Simulation summary

Formula & Space group & System & Theory & Remark & Result & experiment \\
\hline
NbC & P-6m2, No. 187 & - & MACE-MPA-0 (machine-learned potential) & - & cell volume per atom 11.8 Å^3/atom & NbC (Fm-3m): volume = 11.16 Å³/atom (diffraction) \\
In₃AsSb₂ & P3m1, No. 156 & - & PET-MAD-S 1.6 (machine-learned potential) & - & cell volume per atom 32.7 Å^3/atom & - \\
Nd₂CuO₄ & I4/mmm, No. 139 & +1.5% (001) biaxial strain & r²SCAN & - & cell volume per atom 13.5 Å^3/atom & unstrained Nd2CuO4 (I4/mmm): volume = 13.57 Å³/atom (293 K, diffraction) \\
GaAl4P5 & I-4m2 & -1% biaxial strain in the (001) plane & HSE06 & - & calculated bandgap energy 2.30 eV & - \\
GeSn₂ZnO₄ & P4/nmm, No. 129 & - & LDA & - & hole effective mass mh* harmonically averaged over directions 1.398 m₀ & - \\
ordered InP₀.₈As₀.₂ & I-4m2, No. 119 & +0.75% (001) biaxial strain & PET-MAD-S 1.6+D3(BJ) (machine-learned potential) & - & cell volume per atom 26.0 Å^3/atom & - \\
TiS₂ & P-3m1, No. 164 & - & PBE+D3(BJ) & - & avg. Fermi velocity vF 3.350 10⁵ m/s & - \\
rock-salt ScN & - & +1% (001) biaxial strain & SevenNet-l3i5 (machine-learned potential) & without LO-TO splitting & highest optical phonon frequency at Γ 316 1/cm & ScN (Fm-3m): highest zone-centre phonon = 340.7 cm⁻¹ (film, spectroscopic ellipsometry) \\
ordered PbS₀.₈₇₅Se₀.₁₂₅ & P2/m, No. 10 & -1.5% (001) biaxial strain & PBEsol & - & cell volume per atom 25.7 Å^3/atom & - \\
RuCoAl₂ & Fm-3m, No. 225 & - & PBE & - & B0 191 GPa & - \\
Al6S7 & P21/m & - & HSE06 & doubtful: the step to a band edge, which was taken from another method's bands, may not hold here & calculated minimum vertical band gap 0.672 eV & - \\
Pb2TiSnO6 & Fm-3m & +2% uniaxial strain along [110] & HSEsol & doubtful: the step to a band edge, which was taken from another method's bands, may not hold here & calculated bandgap energy 4.03 eV & - \\
YIn₃N₄ & Pm-3m, No. 221 & - & PBE & doubtful & electronic DOS in a window of about ±0.2 eV centered on the Fermi energy 0.016 states/eV per atom & - \\
HfPbSi2O8 & I-4m2 & - & MACE-MPA-0 (machine-learned potential) & - & polycrystalline shear modulus in the Voigt-Reuss-Hill approximation 76.86 GPa; VRH Young's modulus 202.2 GPa; C11 310.2 GPa; C12 57.23 GPa; C13 133.6 GPa; C33 425.6 GPa & - \\
Cu₆InBi & Pmm2, No. 25 & +3% (001) biaxial strain & PBEsol+D3 & - & electronic DOS in a window of about ±0.2 eV centered on the Fermi energy 0.301 states/eV per atom & - \\
ordered PbS₀.₇₅Se₀.₂₅ & Pmmm, No. 47 & - & r²SCAN & - & longest S bond length in the first coordination shell 3.022 Å & - \\
Ta₂WMo₂ & I4mm, No. 107 & -1.5% (001) biaxial strain & PBE & - & cell volume per atom 16.3 Å^3/atom & - \\
LiScF₄ & R-3m, No. 166 & +3% [0001]/[1-100] shear strain & PET-OMat-S (machine-learned potential) & - & strain energy 0.955 meV atom⁻¹; shear stress σs 0.936 GPa & - \\
AgAu₂Sn & F-43m, No. 216 & - & PBE & - & ΔEf -0.03 eV per atom & - \\
rock-salt NbN & - & under 3 GPa & PBE & - & electronic DOS in a window of about ±0.2 eV centered on the Fermi energy 0.517 states/eV per atom & - \\
ordered In₁.₅Al₀.₅O₃ & R3, No. 146 & -1.2% (0001) biaxial strain & PBEsol & - & lattice strain Δd/d0 of the (0001) planes 1.133 % & - \\
Sc2InN3 & Immm & at 2 GPa & PET-MAD-S 1.6 (machine-learned potential) & without LO-TO splitting & highest optical phonon frequency at Γ 563 1/cm & - \\
ordered Hf₀.₇₅Zr₀.₂₅O₂ & I-42m, No. 121 & - & r²SCAN & - & length of lattice vector a 5.067 Å; cell length c 10.42 Å; mass density 9.370 g/cm3; average nearest-neighbour interatomic distance 2.060 Å & - \\
YGaTe2H2 & Pmm2 & - & PBEsol & - & electronic DOS in a window of about ±0.2 eV centered on the Fermi energy 0.198 states/eV per atom & - \\
Cd3SeTe2 & P-3m1 & at 1 GPa & optB86b-vdW & - & cell volume per atom 25.8 Å^3/atom & - \\
HfTaSi₃Ge & Cm, No. 8 & - & optB88-vdW & doubtful: it includes the strain energy of another functional's geometry & ΔEf -0.24 eV per atom & - \\
ZnO & - & -0.75% (0001) biaxial strain & MACE-MPA-0 (machine-learned potential) & - & cell volume per atom 12.3 Å^3/atom & unstrained ZnO (P63mc): volume = 11.80 Å³/atom (diffraction) \\
Nb₄AlN₅ & C2/m, No. 12 & -1% (100) biaxial strain & r²SCAN & - & electronic DOS in a window of about ±0.2 eV centered on the Fermi energy 0.331 states/eV per atom; mean in-plane stress σ∥ (positive = tensile) -2.294 GPa & - \\
HfSnO₄ & P-4m2, No. 115 & - & MACE-MPA-0 (machine-learned potential) & - & cell volume per atom 11.5 Å^3/atom & - \\
Ga₃PAs₂ & Pmn2₁, No. 31 & - & r2SCAN+D3(BJ) & doubtful: it includes the strain energy of another functional's geometry & ΔEf -0.46 eV per atom & - \\
CdZnNb₂S₇ & C2, No. 5 & -0.75% (001) biaxial strain & PBEsol & - & length of lattice vector a 7.405 Å; b-axis length 10.68 Å; cell length c 6.456 Å; mass density 3.862 g/cm3; average nearest-neighbour interatomic distance 2.288 Å; shortest S–neighbor distance in the first coordination shell 2.199 Å & - \\
InSn₃ & Fm-3m, No. 225 & ε_[111] = -0.8%, uniaxial & PBEsol & - & electronic DOS in a window of about ±0.2 eV centered on the Fermi energy 0.581 states/eV per atom; strain energy 0.341 meV atom⁻¹; tension-positive uniaxial stress -0.161 GPa & - \\